LDA run on monoclinic VTa3Ti4C8 in C2/m, no. 12 (remark: doubtful: the average over energy may be far from the value at the Fermi level itself, and can even change the other way) finished: density of states within about 0.4 eV of the Fermi level = 0.345 states/eV per atom
rev-vdW-DF2 run on trigonal Ge2SbGaTe5 in P3m1, no. 156, ε_biax = +1.5% in the (0001) plane finished: volume = 28.6 Å³/atom
PBE+U run on CaFe2Ta2O9 in Cmc21 finished: lattice constant a = 24.34 Å, lattice constant b = 5.492 Å, lattice constant c = 5.467 Å
PBE run on tetragonal Ni8PdFe2Mn in P4mm, no. 99 finished: volume = 11.6 Å³/atom
r2SCAN run on wurtzite InSb in P6_3mc, no. 186 (remark: without LO-TO splitting) finished: top optical phonon = 176 cm-1; vs experiment: InSb (F-43m): highest zone-centre phonon 184.8 cm⁻¹
PET-OMat-S (machine-learned potential) run on cubic TlMgLi2 in Fm-3m, no. 225 (remark: without LO-TO splitting) finished: top optical phonon = 308 cm-1
SevenNet-l3i5 (machine-learned potential) run on tetragonal TaTiBa2O6 in P4/mmm, no. 123 finished: volume = 13.7 Å³/atom
PBE run on hexagonal InCoNi in P6_3/mmc, no. 194 finished: net moment = 0.32 μB/atom
r2SCAN run on W2MoS6 in P3m1, +1.5% biaxial strain in the (0001) plane finished: theoretical band gap = 0.60 eV
GFN1-xTB (tight binding) run on hexagonal ordered Sn0.5Ge0.5 in P6_3mc, no. 186, under uniaxial strain of +2.4% in the [0001] direction finished: volume = 28.5 Å³/atom
PET-OMat-S (machine-learned potential) run on trigonal PtK2C2 in P-3m1, no. 164, under uniaxial strain of +1% in the [11-20] direction finished: volume = 24.7 Å³/atom
r2SCAN run on tetragonal CSi9 in I-4, no. 82 finished: volume = 17.6 Å³/atom